C1 Cl1 O2 Pb1 [C2/m, no. 12] by r2SCAN -> cell parameter a 5.933 Å, lattice parameter b 5.902 Å, cell parameter along the c axis 9.471 Å, density ρ 5.769 g/cm^3, mean distance to the closest neighbouring atom 1.857 Å, β (conventional cell) 95.62 degrees [measured: a = 5.941, b = 5.871, c = 9.421 Å (powder X-ray diffraction, on the paper's own axes)]
Ag1 O2 Sc1 [P63/mmc, no. 194], at 8 GPa by r2SCAN -> cell parameter a 3.141 Å, cell parameter along the c axis 12.30 Å, density ρ 5.840 g/cm^3, mean distance to the closest neighbouring atom 2.053 Å, minimum first-shell coordination distance d_min of Ag 2.041 Å, largest Ag–ligand distance in the first coordination shell 2.041 Å